Simulation summary

Sn0.758Ti0.242Se2 (space group P-3m1), random alloy; DFT-HSE06; computed bandgap 0.84 eV
Ga1.5As0.5O3 (space group C2/m), random alloy; DFT-HSE06 (remark: The cell didn't keep the structure that is given, since its atoms moved up to 1.1 Å from their sites, so its values are those of a distorted form); computed bandgap 3.30 eV
TaNi3 (space group P21/m); DFT-r2SCAN; computed bandgap 0.00 eV
CdGeAs0.75P1.25 (space group I-42d), random alloy; DFT-HSE06; computed bandgap 1.24 eV
Sr₂V₀.₄₆₇Ir₀.₅₃₃O₄ (space group I4/mmm), configurationally random alloy; DFT-HSE06 (remark: One of its two starts of the spins gave no result, and may have been far lower, so its energies are only upper limits); computed bandgap 0.64 eV
CaMo₀.₇₅Fe₀.₂₅O₃ (space group Pnma), configurationally random alloy; DFT-HSE06 (remark: One of its two starts of the spins gave no result, and may have been far lower, so its energies are only upper limits); computed bandgap 0.83 eV
BaSn0.5Zr0.5(PO4)2 (space group C2/m), random alloy; DFT-HSE06; computed bandgap 6.17 eV
In0.896Ga0.104Se (space group P63/mmc), random alloy; DFT-HSE06; computed bandgap 1.26 eV
GdFeO3-type LaTiO₃; DFT-r2SCAN; computed bandgap 0.00 eV [expt.: band gap = 0.2 eV (300 K, optical conductivity)]
V₀.₅Cr₁.₅WO₆ (space group P4₂/mnm), configurationally random alloy; DFT-HSE06; computed bandgap 2.13 eV
Bi2Sb2GeTe7 (space group P-3m1), random alloy; DFT-HSE06; computed bandgap 0.77 eV
Mn₀.₇₅Fe₀.₂₅SiO₃ (space group P2₁/c), configurationally random alloy; DFT-HSE06; computed bandgap 3.29 eV
Al3.733Y0.267C3 (space group R-3m), random alloy; DFT-HSE06 (remark: The semilocal gap was 0.06 eV narrower at other k-points than at the end members' valleys, so the gap is too wide by about that); computed bandgap 1.83 eV
ilmenite NiTiO3 (space group R-3); r²SCAN+U; computed bandgap 3.27 eV
Ni₀.₅Mg₀.₅O (space group Fm3̄m), configurationally random alloy; DFT-HSE06; computed bandgap 4.87 eV
RbCd3Br7 (space group C2/m); r²SCAN+rVV10; computed bandgap 2.47 eV
SrFe₂(P₂O₇)₂ (space group P1̄); r²SCAN+U; computed bandgap 2.82 eV
Sc₁.₃In₀.₇Si₂O₇ (space group C2/m), configurationally random alloy; DFT-HSE06; computed bandgap 5.76 eV
Ba₃V₁.₃Nb₀.₇O₈ (space group R3̄m), configurationally random alloy; DFT-HSE06; computed bandgap 5.47 eV
In₆W₀.₅Te₀.₅O₁₂ (space group R3̄), configurationally random alloy; DFT-HSE06; computed bandgap 3.23 eV
CaSr₃IrO₆ (space group R3̄c), configurationally random alloy; DFT-HSE06; computed bandgap 1.37 eV
TeO₁.₇₅S₀.₂₅ (space group P4₁2₁2), configurationally random alloy; DFT-HSE06; computed bandgap 3.07 eV
FeN₂ (space group Pnnm); DFT-r2SCAN; computed bandgap 0.00 eV
Gd₁.₂₅La₀.₇₅CuO₄ (space group I4/mmm), configurationally random alloy; DFT-HSE06; computed bandgap 2.40 eV